[PET-OMat-S (machine-learned potential)] Ni3PtFe3 [R3m], biaxial ε_∥ = -1.2%, (0001) plane: atomic volume = 11.9 A^3/atom
[SevenNet-l3i5 (machine-learned potential)] Fe6CoPt [P4/mmm]: atomic volume = 12.1 A^3/atom
[DFT-LDA] Cs2S3 [Cmc21]: atomic volume = 30.5 A^3/atom; vs measured: volume = 34.21 Å³/atom (diffraction)
[PBE+D3(BJ)] TiHfS4 [P-3m1]: atomic volume = 19.9 A^3/atom